DFT results

- LaYCo2Bi4 (P4/nmm), 2 + 2 superlattice: DFT-PBEsol volume per atom 24 A^3/atom
- UOTe (P4/nmm, tetragonal): DFT-PBEsol largest on-site spin moment 2.022 Bohr magnetons; vs experimental value: ordered moment = 2.7 μB (for U, 78 K)
- CsScCdS3 (Cmcm): DFT (r2SCAN) enthalpy of formation -1.6 eV per atom
- KNaNb2O6 (P4/mmm, tetragonal), 1/1 SL: DFT (r2SCAN) enthalpy of formation -2.8 eV per atom
- W2SiGe3 (Amm2): DFT-PBEsol volume per atom 15 A^3/atom
- BaSrNi2Sn2 (P2_1/m, monoclinic), 2/2 SL: DFT (LDA) N(E) within ~0.4 eV of E_F 0.580 states/eV per atom
- PrFeSi2 (Cmcm): DFT-PBEsol net magnetization 0.5 μB per atom
- TaNbS4 (P-3m1, trigonal), 2/2 SL: MN15-L N(E) within ~0.4 eV of E_F 0.485 states/eV per atom
- NbSeSH (R3m), 2 + 2 superlattice: HSE06+D3(BJ) theoretical band gap 1.9 eV
- KRbTiCl5 (Pmmm, orthorhombic), 1/1 SL: DFT-PBEsol volume per atom 29 A^3/atom
- Ta2Cu3Ni3 (P-6m2, hexagonal): MS-B86bl N(E) within ~0.4 eV of E_F 0.843 states/eV per atom
- YSF (C2/m, monoclinic): PET-MAD-S 1.6 (machine-learned potential) volume per atom 19 A^3/atom; vs experimental value: YSF (P63/mmc): volume = 19.88 Å³/atom (diffraction)
- Fe2Pt2NiAuCu2 (P-4m2), 1 + 1 superlattice: PBEsol+SOC net magnetization 0.9 μB per atom
- NaSrZnBi (F-43m, cubic): WC (remark: doubtful: the gap is so narrow that the bands may be inverted) hole conductivity effective mass (directional harmonic mean) 0.205 m_e
- TiSeS (R-3m, rhombohedral), 4/4 SL: r²SCAN+rVV10 N(E) within ~0.4 eV of E_F 0.274 states/eV per atom
- cubic CaTiO3 (Pm-3m): vdW-DF-cx strong optical absorption onset E_onset at 10 μm⁻¹ 2.668 eV, spectral reflectance at 589 nm 22.98 %, refractive index at 589 nm 2.842, imaginary part of the refractive index at 589 nm 0.001, refractive index at 193 nm 2.150, imaginary part of the refractive index at 193 nm 1.162; vs experimental value: CaTiO3 (perovskite, Pnma): refractive index = 2.38 (at 589 nm, single value)
- SnSiO4 (I-4m2): LAK enthalpy of formation -2.2 eV per atom
- Sc3ZnN (Pm-3m, cubic): DFT-PBEsol bulk modulus B 114 GPa
- HfTiAg2 (Pmm2, orthorhombic), 3/3 SL: DFT (LDA) N(E) within ~0.4 eV of E_F 0.600 states/eV per atom
- BaSrCaSnO (Pmmm, orthorhombic), 1/1 SL: DFT (r2SCAN) (remark: doubtful) lattice constant c 5.314 Å
- InVO4-III: DFT (r2SCAN) enthalpy of formation -2.3 eV per atom
- Ca2AgN (Cmcm, orthorhombic): hybrid DFT (HSE06) theoretical band gap 0.0 eV
- MoTeSeF (P2/m), 1 + 1 superlattice: DFT (r2SCAN) (remark: doubtful: the cells may differ in a second way, such as a distortion that only some of them made, so their differences needn't come from the stated change) enthalpy of formation -0.7 eV per atom
- LaPdGaN (P4/nmm): PET-OMat-S (machine-learned potential) elastic constant C44 54.57 GPa, largest normal-mode wavenumber at the simulation cell's Brillouin-zone center 537.8 cm-1, Poisson's ratio (Voigt–Reuss–Hill average) 0.313, longitudinal sound velocity v_l (polycrystalline) 4.668 km s⁻¹, v_t (polycrystal) 2.438 km s⁻¹, Debye temperature from elastic constants 310.2 K